Simulation summary

Crystal	Symmetry	Case	Method	Remark	Result	lab value
trilithium nitride	Pm-3m, cubic	+1.5% strain applied along the [001] axis	MS-PBEl	-	atomic volume 14.8 Å³/atom	unstrained Li3N (P6/mmm): volume = 11.36 Å³/atom (diffraction)
Ir3Au	Cmmm, orthorhombic	lattice fixed to that of Pt3Au	r2SCAN+SOC	doubtful	avg. Fermi velocity vF 2.976 10⁵ m/s	-